{"compound": "Mg4CeNdSi4", "space_group": "I4/mmm", "method": "GGA-PBEsol", "average volume per atom [Å3/atom]": 20.3}
{"compound": "Ga3N2As", "space_group": "P6_3mc, No. 186", "method": "r2SCAN meta-GGA", "unit-cell parameter a [Å]": 3.435, "c [Å]": 17.25}
{"compound": "SrGe2As2", "system": "nanosheet", "method": "r2SCAN meta-GGA", "unit-cell parameter a [Å]": 3.950, "thickness between the outermost atoms [Å]": 6.742}
{"compound": "Pr2BiO2 (praseodymium bismuth oxide)", "space_group": "I4/mmm, No. 139", "system": "(101) facet, 11.3-Å-thick slab", "method": "GGA-PBEsol", "surface energy [J m⁻²]": 0.89}
{"compound": "Nb2CN", "space_group": "Cmc2_1, No. 36", "method": "r2SCAN meta-GGA", "average volume per atom [Å3/atom]": 11.2}
{"compound": "intermetallic Ag2In3", "space_group": "C2/m, No. 12", "system": "(100) facet, 13.5-Å-thick slab", "method": "rev-vdW-DF2", "DOS near E_F (about ±0.2 eV) [states/eV per atom]": 0.373}
{"compound": "intermetallic Mn2FePdNi8", "space_group": "Amm2, No. 38", "system": "neutral V(Ni) center (site 4 of 5), relative to the pure elements, supercell of 24 atoms", "method": "r²SCAN+rVV10", "remark": "doubtful: it includes the strain energy of another functional's geometry", "ΔE_f [eV]": 2.19}
{"compound": "2H β-GaSe", "method": "r²SCAN+D3(BJ)", "calculated maximum bandgap in the neighbourhood of the Fermi energy [eV]": 1.456, "calculated HOMO-LUMO energy gap ΔE_HL [eV]": 1.456, "lab value": "band gap 2.0 eV"}
{"compound": "SrIr2Si2 (strontium iridium silicide)", "space_group": "I4/mmm, No. 139", "system": "neutral V(Ir) center, supercell of 25 atoms", "method": "mBEEF", "DOS near E_F (about ±0.4 eV) [states/eV per atom]": 0.287}
{"compound": "La6Mn2InGaS14", "space_group": "P3, No. 143", "method": "r2SCAN meta-GGA", "remark": "not the ground state; doubtful", "CBM effective mass [m_e]": 1.76}
{"compound": "Y2InSn2", "space_group": "P4/mbm", "system": "neutral Y-on-In antisite, 30-atom cell, from the pure elements", "method": "GAM", "remark": "doubtful: it includes the strain energy of another functional's geometry", "ΔE_f [eV]": -1.82}
{"compound": "Zr2WMo3", "space_group": "R-3m", "system": "neutral Zr vacancy, 24-atom cell, from the pure elements", "method": "HSE06 hybrid DFT", "remark": "doubtful: it includes the strain energy of another functional's geometry", "ΔE_f [eV]": 6.73}